DFT results

ordered In$_{0.5}$Ga$_{0.5}$Se in Pmn2$_{1}$ | DFT-LDA | calculated min. direct gap: 1.025 eV
HgTe in F-43m, at 4 GPa | PBE+D3 | mean atomic volume: 33 Å3/atom [measured: HgTe (F-43m) at ambient pressure: volume = 33.85 Å³/atom (diffraction)]
TaLaBa$_{2}$O$_{6}$ in R$\bar{3}$ | r2SCAN meta-GGA (remark: doubtful: it includes the strain energy of another functional's geometry) | E$_{form}$: -3.4 eV per atom
manganese gallium nitride in P4/mmm, -3% (001) biaxial strain | DFT (PBEsol) (remark: not the ground state) | mean atomic volume: 10 Å3/atom [measured: unstrained Mn3GaN (Pm-3m): volume = 11.85 Å³/atom (diffraction)]
CdI2-type hafnium(IV) selenide | optB88-vdW | mean atomic volume: 26 Å3/atom
SnOS in P213 | DFT (PBE) (remark: doubtful) | mean atomic volume: 16 Å3/atom
C$_{3}$Si in P$\bar{4}$m2, -1% (001) biaxial strain | Tersoff (force field) | mean atomic volume: 9 Å3/atom
TaV3O8 in Amm2 | r2SCAN meta-GGA | DOS near E$_{F}$ (about ±0.4 eV): 0.296 states/eV per atom | spin polarization ratio near the Fermi energy: 99.91 % | largest local magnetic moment (spin contribution): 1.692 Bohr magnetons
indium sesquioxide in Fdd2 | PBE+D3(BJ) | mean atomic volume: 12 Å3/atom [measured: In2O3 (R-3c): volume = 12.61 Å³/atom (diffraction)]
ordered Hg$_{0.5}$Zn$_{0.5}$S$_{0.5}$Se$_{0.5}$ in P3m1 | Stillinger-Weber (force field) | mean atomic volume: 24 Å3/atom
AlGaCO in P6$_{3}$mc | DFT (PBE) | mean atomic volume: 11 Å3/atom
ordered Mg$_{0.375}$Zn$_{0.625}$O in Amm2 | HSE06@PBE | calculated min. direct gap: 3.362 eV
NiPd in P$\bar{6}$m2, -0.75% (10$\bar{1}$0) biaxial strain | DFT (PBEsol) | DOS near E$_{F}$ (about ±0.2 eV): 1.964 states/eV per atom | mean magnitude of the group velocity on the Fermi surface: 2.025 10⁵ m/s | spin polarization ratio near the Fermi energy: -83.14 % | largest local magnetic moment (spin contribution): 0.874 Bohr magnetons
InGa2AlO6 in R3 | DFT-LDA | calculated min. direct gap: 2.964 eV
EuGe2-type calcium disilicide in P$\bar{3}$m1 | DFT (PBE) (remark: without LO-TO splitting) | ω$_{max}$(Γ): 422 cm-1 [measured: CaSi2 (layered Zintl phase, R-3m): highest zone-centre phonon = 415 cm⁻¹ (powder, Raman spectroscopy)]
Mg8S7Se in P3m1, -1% uniaxial strain along [1-100] | HSE06@PBE | calculated min. direct gap: 3.482 eV
CsCl-type RuAl, uniaxial [111] strain of -3% | r2SCAN meta-GGA | calculated E$_{gap}$: 0.0 eV [measured: unstrained RuAl (Pm-3m): band gap = 0 eV (metallic, no gap)]
Sc3GaN4 in C2/m | PET-OMAD-S+D3(BJ) (machine-learned potential) | E$_{form}$: -1.7 eV per atom
1T-hafnium(IV) sulfide, +3% biaxial strain in (0001), no Poisson relaxation | PBE0 | calculated min. direct gap: 3.327 eV
rock-salt NaF in Fm-3m | r2SCAN meta-GGA | mean atomic volume: 12 Å3/atom [measured: volume = 12.49 Å³/atom (341 K, diffraction)]
CaTiCl5 in C2/c, -0.75% uniaxial strain along [001] | DFT (PBEsol) | magnetic moment per atom: 0.1 μB per atom
Ga$_{15}$In$_{2}$Co$_{5}$Y$_{6}$ in C2/m | DFT (PBE) | largest local magnetic moment (spin contribution): 0.340 Bohr magnetons
Co3NiSi8 in C2/m, -1% uniaxial strain along [010] | PET-OMAD-S (machine-learned potential) | mean atomic volume: 13 Å3/atom
chalcopyrite copper aluminium disulphide in I$\bar{4}$2d | DFT (PBEsol) | mean atomic volume: 18 Å3/atom [measured: volume = 18.57 Å³/atom (diffraction)]
L12 Pd$_{3}$Ni, same cell size and shape as Al$_{3}$Ni | DFT-LDA (remark: doubtful) | magnetic moment per atom: 0.3 μB per atom
Li2BiNbSe6 in P4/m, at 0.5 GPa | DFT (PBEsol) | a: 6.919 Å | lattice parameter c: 5.245 Å | theoretical density: 5.221 g/cc | mean NN distance: 2.641 Å | smallest first-neighbour distance of niobium: 2.537 Å | first-shell Nb bond distance (max.): 2.623 Å
Au$_{3}$Y$_{3}$Sb$_{4}$ in I$\bar{4}$3d, +2.4% biaxial strain in (001), no Poisson relaxation | DFT (PBEsol) | conduction-band effective mass: 0.27 m_e
ordered AlP$_{0.875}$As$_{0.125}$ in Pmm2, uniaxial [010] strain of +1% | DFT (PBE) | first-shell P bond distance (max.): 2.404 Å | mean ε$_{trans}$: -0.251 %
CuAlTe2, sheet, +6% uniaxial strain in its plane, at right angles to a shortest lattice vector | PW91 | hole effective mass (harmonic mean over directions): 0.407 m_e | strain-induced change in total energy: 22.71 meV/atom
HfSnO$_{3}$ in R$\bar{3}$, -1.5% (0001) biaxial strain | r2SCAN+rVV10 | strain perpendicular to the (0001) plane: 1.352 %
LaTiO3 in I4/mcm | vdW-DF | density of states at the Fermi energy: 0.533 states/eV per atom
VPt3 in Pm-3m, -1% biaxial strain in the (111) plane | MEAM (force field) | mean atomic volume: 14 Å3/atom [measured: unstrained VPt3 (Pm-3m): volume = 14.49 Å³/atom (diffraction)]